{"compound": "A15 triniobium aluminide", "method": "GGA-PBE", "remark": "doubtful: the average over energy may be far from the value at the Fermi level itself, and can even change the other way", "density of states N(E) averaged over approximately E_F ± 0.2 eV [states/eV per atom]": 1.592}
{"compound": "Rb2ScAgBr6", "space_group": "Fm-3m", "method": "rSCAN", "directionally averaged hole effective mass (harmonic mean) [m_0]": 0.710}
{"compound": "K₄SrSe₂F₂", "space_group": "P4/mmm", "method": "PBE+D3(BJ)", "theoretical density [g cm⁻³]": 2.253, "average nearest-neighbor distance [Å]": 2.759, "cell parameter a [Å]": 4.695, "c-axis length [Å]": 14.71, "avg. NN distance at the K site (2 neighbors) [Å]": 2.509}
{"compound": "rock-salt potassium bromide", "method": "GGA-PBE", "remark": "without LO-TO splitting", "highest-frequency Γ mode without LO–TO splitting [cm^-1]": 101, "expt.": "KBr (Fm-3m): highest zone-centre phonon = 115 cm⁻¹ (film, far-infrared transmission)"}
{"compound": "ordered Ge₀.₂₅Si₀.₇₅O₂", "space_group": "P-4", "system": "uniaxial strain ε = +1% along [100]", "method": "PW91", "calculated band gap [eV]": 5.56}
{"compound": "V₂Se₅", "space_group": "I4/mmm", "system": "at 2 GPa", "method": "r²SCAN", "cell parameter a [Å]": 6.415, "c-axis length [Å]": 11.13, "theoretical density [g cm⁻³]": 3.602, "average nearest-neighbor distance [Å]": 2.289, "minimum distance from V to its nearest neighbors [Å]": 2.229, "distance from vanadium to the furthest atom in its first coordination sphere [Å]": 2.335}
{"compound": "Fe₅Ni", "space_group": "R-3m", "system": "+0.8% (11-20) biaxial strain", "method": "GGA-PBE", "c-axis length [Å]": 19.13, "theoretical density [g cm⁻³]": 6.767, "average nearest-neighbor distance [Å]": 2.372, "minimum distance from Ni to its nearest neighbors [Å]": 2.377, "distance from nickel to the furthest atom in its first coordination sphere [Å]": 2.393, "ε_zz (z normal to the (11-20) plane) [%]": -1.293}
{"compound": "InB3N3Sb", "space_group": "Pmm2", "method": "vdW-DF-C09", "average volume per atom [Å³ per atom]": 18.7}